Simulation summary

HSE06+D3(BJ) run on SbP3O4F4 in P1, No. 1, on the lattice of AsP3O4F4 (remark: doubtful: it relaxed to a cell whose proportions differ from the given one's by over 8%) finished: calculated smallest direct gap = 4.801 eV
PET-MAD-S 1.6 (machine-learned potential) run on BaSrSeTe in R3m, No. 160 finished: wavenumber of the lowest-lying optical phonon at the Brillouin zone centre (negative if imaginary) = 80.11 cm-1
BEEF-vdW run on Lu2ScS4 in Cm finished: N(E) within ~0.4 eV of EF = 0.299 states/eV per atom
DFT (PBEsol) run on NaAlS2 in C2, No. 5 finished: bulk modulus = 14 GPa
PET-OMAD-S (machine-learned potential) run on NaCl-type AgI finished: bulk modulus = 43 GPa [measured: bulk modulus 26 GPa (B1, 298 K, high-pressure phase, extrapolated to zero pressure, Birch-Murnaghan fit with K0' assumed 5.4, high-pressure X-ray diffraction)]
DFT (PBEsol) run on HfNb2Si2C5 in R3m finished: elastic stiffness constant C33 = 338.7 GPa, elastic stiffness constant C44 = 3.71 GPa, Poisson's ratio from the Hill-averaged bulk and shear moduli = 0.409
GW (G₀W₀@PBEsol) run on FeSi in Pm-3m, No. 221, at 6 GPa finished: N(E) within ~0.2 eV of EF = 0.074 states/eV per atom
PET-OMAD-S (machine-learned potential) run on LuInB2O6 in R-3, No. 148 finished: vt (polycrystal) = 3.011 km/s, ΘD (elastic) = 451.0 K
EAM (force field) run on WFe5 in P-62m, No. 189, on the lattice of WNi5 (remark: without LO-TO splitting) finished: ω_max(Γ) = 307 cm-1
r2SCAN+rVV10+SOC run on WAl2 in Cmcm, No. 63 finished: N(E) within ~0.2 eV of EF = 0.244 states/eV per atom
BLYP run on Li2PtO3 in C2/m, No. 12, at 15 GPa finished: calculated band gap = 2.2 eV [measured: Li2PtO3 (C2/m) at ambient pressure: band gap 2.3 eV (UV-visible reflectance)]
MACE-MPA-0 (machine-learned potential) run on Zr3Ga in Pm-3n, No. 223 finished: bulk modulus = 100 GPa
hybrid DFT (HSE06) run on SnSi3O8 in P2/m, No. 10 finished: calculated smallest direct gap = 5.070 eV
DFT-LDA run on Nb4C2PS in P-6m2, No. 187 (remark: doubtful: it includes the strain energy of another functional's geometry) finished: E_f = -1.0 eV/atom
SevenNet-0 (machine-learned potential) run on VMoC2 in R3m, No. 160 (remark: without LO-TO splitting) finished: ω_max(Γ) = 630 cm-1
DFT (PBEsol) run on Ba2LaFeO6 in Fm-3m (remark: not the ground state) finished: wavenumber of the lowest-lying optical phonon at the Brillouin zone centre (negative if imaginary) = -26.79 cm-1
DFT (r2SCAN) run on Hg2Zn3SSe4 in R3m, No. 160, +1.2% biaxial strain in the (11-20) plane finished: calculated smallest direct gap = 0.230 eV
mBEEF run on Ca2Zn3 in Immm, No. 71 finished: N(E) within ~0.2 eV of EF = 0.549 states/eV per atom
PET-OMat-S (machine-learned potential) run on In4BSb5 in R3m, No. 160 (remark: without LO-TO splitting) finished: ω_max(Γ) = 502 cm-1
SCAN run on In3AlP2Sb2 in Cmm2, on the lattice of In3AlP2As2 finished: calculated band gap = 0.7 eV
r2SCAN+D3(BJ) run on scheelite LuNbO4 in I41/a, No. 88 (remark: doubtful: it includes the strain energy of another functional's geometry) finished: E_f = -3.5 eV/atom
PET-OMat-S (machine-learned potential) run on Ga4AlP5 in Imm2, No. 44 finished: volume = 21 Å^3/atom
DFT (PBEsol) run on Ni8Al3B in P422 finished: wavenumber of the lowest-lying optical phonon at the Brillouin zone centre (negative if imaginary) = 64.52 cm-1
DFT (PBEsol) run on Sr2TiZrO6 in C2/m, No. 12 finished: electron effective mass m* = 0.70 m_0